Simulation summary

## MgCN2 (R-3m), -1% biaxial strain in the (11-20) plane
M06-SX results
calculated smallest direct gap: 6.081 eV

## Ga3AlBAs5 (R3m)
HSE06 results
calculated smallest direct gap: 0.811 eV

## ordered W0.5Mo0.5AsBr (P3m1), +2% (0001) biaxial strain, out-of-plane dimension fixed
DSH results
calculated smallest direct gap: 1.298 eV

## lead tin zirconium oxide Pb2SnZr3O9 (P4/mmm)
PBE0 results
calculated smallest direct gap: 3.822 eV

## C4H2N10O7 (Pc), at 1.5 GPa
HSE06+D3(BJ) results
remark: doubtful: the cell isn't fully relaxed
calculated smallest direct gap: 3.491 eV
harmonic mean of the directional hole effective masses: 2.760 m_e

## scandium silver hafnium selenide ScAgHfSe4 (Imma)
HSE06 results
calculated smallest direct gap: 1.119 eV

## C10H2F4O2S (P-1), at 4 GPa
evGW@r2SCAN results
calculated smallest direct gap: 6.036 eV

## Li2HgSiSSe3 (Cm)
PBE0 results
calculated smallest direct gap: 3.110 eV

## ordered BCl1.5I1.5 (P-6), at 0.5 GPa
HSE06+D3 results
calculated smallest direct gap: 3.863 eV

## SnSbF5 (P1)
HSEsol results
calculated smallest direct gap: 4.830 eV

## Bi2AlS4I (C2/m), +2% biaxial strain parallel to (001)
HSE06 results
calculated smallest direct gap: 2.265 eV
median photon energy hν for optical transitions: 4.689 eV

## C4Cl6 (C2/m)
HSE06+D3 results
calculated smallest direct gap: 5.966 eV
harmonic mean of the directional hole effective masses: 2.632 m_e

## Al7As4Sb3 (R3), ε_[0001] = +2.4%, uniaxial
HSE06 results
calculated smallest direct gap: 2.172 eV
harmonic mean of the directional hole effective masses: 0.237 m_e
elastic strain energy: 5.364 meV atom⁻¹
longitudinal stress in uniaxial tension (+) or compression (−): 2.808 GPa

## SnBrI (Pnma), with the lattice vectors of SnClI
HSE06 results
calculated smallest direct gap: 2.949 eV
harmonic mean of the directional hole effective masses: 0.453 m_e

## fergusonite LuTaO4 (C2/c), +2% biaxial strain parallel to (100)
B1WC results
calculated smallest direct gap: 5.739 eV

## PbMg2Se2Te (P3m1)
r2SCAN0 results
calculated smallest direct gap: 2.976 eV

## barium lanthanum oxide BaLa2O4 (Cmcm), ε_[100] = +1.5%, uniaxial
HSE06 results
calculated smallest direct gap: 3.939 eV

## Ba3ZnSe4 (R-3c), +1.6% uniaxial strain along [0001], other dimensions held
GW (G0W0@HSE06) results
calculated smallest direct gap: 3.166 eV
median photon energy hν for optical transitions: 6.908 eV

## magnesium oxide MgO (Pm-3m), at 12 GPa
WC results
calculated smallest direct gap: 4.184 eV
experiment: MgO (Fm-3m) at ambient pressure: band gap 7.77 eV (reflectance)

## wurtzite MgSe, ε_[1-100] = -1.5%, uniaxial
GW (G0W0@PBE) results
calculated smallest direct gap: 4.189 eV
experiment: unstrained MgSe (zincblende, F-43m): band gap 4.0 eV

## Al2TeSe, sheet
evGW0@r2SCAN results
calculated smallest direct gap: 3.874 eV

## Lu8O8H7F (R3m)
HSE06 results
calculated smallest direct gap: 4.330 eV
harmonic mean of the directional hole effective masses: 1.105 m_e

## FeC4O4 (Ibam), uniaxial strain ∥ [100]: +2%, transverse dimensions constant
mBJ results
calculated smallest direct gap: 2.934 eV

## Ti-Pt-Bi compound Ti3Pt4Bi4 (I-42m), -1% biaxial strain parallel to (100)
r2SCAN results
calculated smallest direct gap: 1.063 eV